DFT results

compound, symmetry, case, functional, remark, result, expt.
STeW, -, "neutral V_S defect in a sheet, periodic cell with 36 atoms", r2SCAN, doubtful, ionization potential (IP) 4.21 eV, -
HfSeTe, -, "Sb substituting for Se in a sheet, 25% Sb", RPBE, doubtful, workfunction 5.21 eV, -
Al5AsGaP5, Pmm2, "neutral P_Al defect (next to 1 As and 3 P), periodic cell with 24 atoms", PBE+D3(BJ), -, calculated widest DOS gap near the Fermi level E_F 0.536 eV; calculated gap between the highest occupied and lowest unoccupied levels 0.000 eV, -
(1 1 0)-oriented zinc blende aluminum phosphide surface, -, thickness t = 15.5 Å, r2SCAN, -, surface formation energy 1.04 J m-2, -
MoTe4V, P-6m2, -, PBEsol, -, N(E) within ~0.4 eV of E_F 0.338 states/eV per atom; degree of spin polarisation around E_F -18.25 %; largest local magnetic moment (spin contribution) 1.154 Bohr magnetons, -
(11-20)-oriented NiAs-type chromium antimonide surface, -, thickness t = 8.0 Å, PBEsol, doubtful: it includes the strain energy of another functional's geometry, surface formation energy 1.21 J m-2, -
monoclinic HfO2, P21/c, "(001) surface, 5.2 Å film", PBEsol, -, E_vac − E_CBM 2.96 eV, HfO2 (phase not stated): electron affinity 2.7 eV
normal spinel magnesium gallate, -, "neutral V_Ga defect, 28-atom supercell, referenced to the pure elements", SevenNet-l3i5+D3(BJ) (machine-learned potential), -, formation energy E_f 9.15 eV, -
α-lanthanum dicarbide, -, -, PET-OMat-S (machine-learned potential), -, volume per atom 17.1 Å³ per atom, volume 16.95 Å³/atom (diffraction)
ordered ZnSnSe1.5Te1.5, Cm, -, PBE+D3(BJ), -, formation energy -0.20 eV/atom, -
γ-GaSe, R3m, "neutral Se-on-Ga antisite (site 2 of 2), 28-atom cell", PBE+D3(BJ), -, net spin magnetic moment per cell 1 Bohr magnetons; largest local magnetic moment (spin contribution) 0.175 Bohr magnetons, -
Si3Y5, P63/mcm, -, r2SCAN, -, N(E) within ~0.4 eV of E_F 0.554 states/eV per atom, -
Li2Mn3NbO8, C2/m, "neutral V_O defect (next to 1 Li and 3 Mn), periodic cell with 28 atoms", r2SCAN, "doubtful: the moment doesn't fit the electron count, so bands are partly filled on this k-mesh", net spin magnetic moment per cell 7.333 Bohr magnetons; largest local magnetic moment (spin contribution) 3.704 Bohr magnetons, -
(1 1 0)-oriented Fe4Ni surface, I4/m, thickness t = 9.0 Å, PET-OMat-S (machine-learned potential), -, surface formation energy 2.55 J m-2, -
I2O6Zn, P21, "Si_I defect (site 1 of 2), with 25% silicon", r2SCAN, -, length of lattice vector a 5.305 Å; lattice parameter b 5.320 Å; unit-cell edge length c 8.922 Å; average distance from the impurity site to the 3 nearest atoms 1.620 Å; per-atom volume change ΔV/V_0 -6.785 %, -
AlGa2N3, P3m1, "neutral V_Ga defect (site 1 of 2), periodic cell with 24 atoms", PBE, -, "avg. 1NN radial relaxation around the defect (+ outward, − inward) 0.183 Å; largest displacement magnitude among host-lattice atoms 0.197 Å", -
LaYO3 (lanthanum yttrium oxide), C2/m, "(0 0 1) facet, thickness t = 5.7 Å", r2SCAN, -, ionization potential (IP) 5.15 eV, -
alpha-aluminum oxide, R-3c, "vanadium substitutional on Al, sublattice concentration 1/16", mBJ, -, net spin magnetic moment per cell 2 Bohr magnetons; largest local magnetic moment (spin contribution) 1.775 Bohr magnetons, -
Fe2Co3, I4/mmm, -, LDA, -, N(E) within ~0.4 eV of E_F 0.834 states/eV per atom; degree of spin polarisation around E_F -63.75 %; largest local magnetic moment (spin contribution) 2.822 Bohr magnetons, -
AuAg3, -, "(0001) film, about 7 Å thick, with Cu for the outermost Ag", PBE, -, calculated bandgap 0.00 eV, -
AgAu11In2Sn2, I4/mmm, -, PBEsol, -, mass density 15.65 g/cm³; average nearest-neighbor distance 2.930 Å; length of lattice vector a 5.932 Å; unit-cell edge length c 16.53 Å; mean nearest-neighbour (NN) distance of silver for a coordination number of 12 2.934 Å; mean nearest-neighbour (NN) distance of gold for a coordination number of 12 2.953 Å, -
wurtzite indium nitride, P63mc, "Si_N defect, with 25% silicon", LDA, -, length of lattice vector a 3.548 Å; unit-cell edge length c 6.285 Å; average distance from the impurity site to the 4 nearest atoms 2.560 Å; per-atom volume change ΔV/V_0 13.84 %, -
GaInSe3, R3m, "sheet, 3 layers thick", PBE+D3(BJ), -, N(E) within ~0.2 eV of E_F 0.081 states/eV per atom, -
AgCl4In, P-1, -, PET-OMat-S+D3(BJ) (machine-learned potential), -, volume per atom 25.1 Å³ per atom, -